Computed values

formula & symmetry & method & result & lab value \\
\hline
FeB₂ & Pnma, orthorhombic & Boltzmann equation in r2SCAN & proportion of κ_L due to wave-like phonon tunnelling at 300 K (Boltzmann equation, r2SCAN) 0.40 %; ratio of largest to smallest principal lattice thermal conductivity at 300 K from the phonon Boltzmann equation at the r²SCAN level 1.13; smallest principal value of the lattice thermal conductivity tensor at 300 K from the Boltzmann transport equation with r²SCAN 50.58 W/m·K; r2SCAN average phonon linewidth-to-frequency ratio at 300 K 0.4 %; directionally averaged lattice contribution to the thermal conductivity at 300 K (DFT, r2SCAN) 53.07 W/m·K & - \\
zinc-blende AlAs & F4̄3m, cubic & Boltzmann equation in r2SCAN+rVV10 & proportion of κ_L due to wave-like phonon tunnelling at 300 K (Boltzmann equation, r2SCAN) 0.33 %; ratio of largest to smallest principal lattice thermal conductivity at 300 K from the phonon Boltzmann equation at the r²SCAN level 1.00; smallest principal value of the lattice thermal conductivity tensor at 300 K from the Boltzmann transport equation with r²SCAN 100.20 W/m·K; average relative linewidth ⟨Γ/ω⟩ at 300 K from the r2SCAN phonon Boltzmann equation 0.26 %; orientation-averaged phonon thermal conductivity at 300 K from r²SCAN Boltzmann transport calculations 100.20 W/m·K & thermal conductivity = 91 W/(m K) (300 K, handbook value) \\